[HSE06] Sr2MgBi2 (space group Cmc21), (100) surface, 9.7 Å film: computed band-gap energy = 0.71 eV
[r²SCAN] ScTaPd6 (space group P4/mmm, no. 123): computed band-gap energy = 0.00 eV
[PBEsol] Nb2W, thin film exposing the (001) face, roughly 10 Å in thickness, outermost Nb sites occupied by Mo: computed band-gap energy = 0.00 eV
[LAK] huanzalaite (MgWO4), (001) slab, 4.9 Å thick: computed band-gap energy = 5.01 eV [measured: MgWO4 (P2/c): optical gap = 4.17 eV (at an unstated temperature, by ultraviolet–visible spectroscopy, on a sample made by solid-state reaction)]
[mBEEF] Pd2Cu2Sn (space group C2/m, no. 12): computed band-gap energy = 0.00 eV
[rMS-RPBEl] (110)-oriented La3AuGa2 surface (space group P4/mmm, no. 123), 10.6 Å thick: computed band-gap energy = 0.00 eV
[HSE06] (010)-oriented Ca2CdAsBi surface (space group Cmc21, no. 36), 8.1 Å thick: computed band-gap energy = 1.06 eV
[WC] MoRu2 (space group P63/mmc), (0001) surface, 13.0 Å film: computed band-gap energy = 0.00 eV